Computed values

| Compound | Symmetry | System | Functional | Remark | Result | experiment |
|---|---|---|---|---|---|---|
| Tl4CdHgSe4 | P2/m | - | r2SCAN | - | median optical transition energy 3.581 eV | - |
| Ti5S6Te4 | P3m1 | - | rev-vdW-DF2 | - | calculated bandgap energy 0.0 eV | - |
| BaPb2Te2Se | Immm | - | LDA | - | lowest Γ-point phonon frequency excluding acoustic modes (imaginary reported as negative) 39.68 1/cm | - |
| Cr2S2ClI | Pmm2 | - | SCAN+rVV10 | - | highest spin moment of any atom 3.003 Bohr magnetons | - |
| PtS | P63mc | - | PBEsol | - | volume per atom 18 Å^3/atom | PtS (P42/mmc): volume 18.36 Å³/atom (diffraction) |
| Pb3FeNb2O9 | P-3m1 | - | r2SCAN | doubtful | electronic DOS in a window of about ±0.4 eV centered on the Fermi energy 0.172 states/eV per atom | - |
| MgMn2NbO6 | P1 | - | HSE12 | without LO-TO splitting | highest optical phonon frequency at Γ 775 1/cm | - |
| SnGe5Se6 | P2/m | - | PBEsol | - | formation energy per atom -0.3 eV atom⁻¹ | - |
| PdNi7 | P-6m2 | - | MACE-MPA-0 (machine-learned potential) | - | volume per atom 12 Å^3/atom | - |
| ScRuSn5 | P4/mmm | - | vdW-DF2 | - | volume per atom 27 Å^3/atom | - |
| KNaAl2Ge2 | P4mm | at 8 GPa | PET-OMAD-S (machine-learned potential) | - | lowest Γ-point phonon frequency excluding acoustic modes (imaginary reported as negative) 103.3 1/cm | - |
| Cu5PtNi2 | I4/mmm | - | EAM (force field) | - | lowest Γ-point phonon frequency excluding acoustic modes (imaginary reported as negative) 105.8 1/cm | - |
| TiMnCo2 | P4/mmm | - | MACE-MPA-0 (machine-learned potential) | without LO-TO splitting | highest optical phonon frequency at Γ 267 1/cm | - |
| TaW6 | C2/m | - | r2SCAN | - | formation energy per atom -0.1 eV atom⁻¹ | - |
| PbMn2Cl6 | P-31m | uniaxial [0001] strain of -2% | r2SCAN | - | highest spin moment of any atom 4.527 Bohr magnetons; energy difference ΔE with respect to the unstrained lattice 0.955 meV per atom; uniaxial tensile stress (negative in compression) -0.588 GPa | - |
| HgZnSe2 | Pm | - | Stillinger-Weber (force field) | - | volume per atom 25 Å^3/atom | - |
| NbO2 | I41/amd | biaxially strained by -3% in the (001) plane | LDA | - | electronic DOS in a window of about ±0.2 eV centered on the Fermi energy 0.205 states/eV per atom | - |
| Rh2Al2Sn | P-3m1 | - | r2SCAN | - | stiffness matrix element C33 254.3 GPa; stiffness matrix element C44 57.57 GPa; νH 0.314; polycrystalline P-wave velocity 5.732 km s⁻¹; speed of sound (shear waves, polycrystal) 2.983 km s⁻¹; Debye temperature ΘD from the average sound velocity 388.6 K | - |
| Sc4Co2NiZn | R-3m | uniaxial [1-100] strain of +1.5% | HSE06 | - | electronic DOS in a window of about ±0.2 eV centered on the Fermi energy 0.525 states/eV per atom; energy difference ΔE with respect to the unstrained lattice 1.599 meV per atom; uniaxial tensile stress (negative in compression) 2.127 GPa | - |
| YZrSbO6 | P312 | - | PBEsol | - | calculated Eg^dir 3.235 eV | - |
| Cs3NaAu2Sb2 | Pm | - | v2-sregTM | doubtful | directional harmonic mean hole mass ⟨1/mh*⟩⁻¹ 1.411 m0 | - |
| Sr2SnGeO6 | C2/m | - | r2SCAN | - | volume per atom 12 Å^3/atom | - |
| SrO3 | P-421m | - | PBEsol | - | electron band mass 1.07 m0 | - |
| LiAuAl2Se4 | I-42m | - | HSE06 | - | calculated Eg^dir 2.240 eV | - |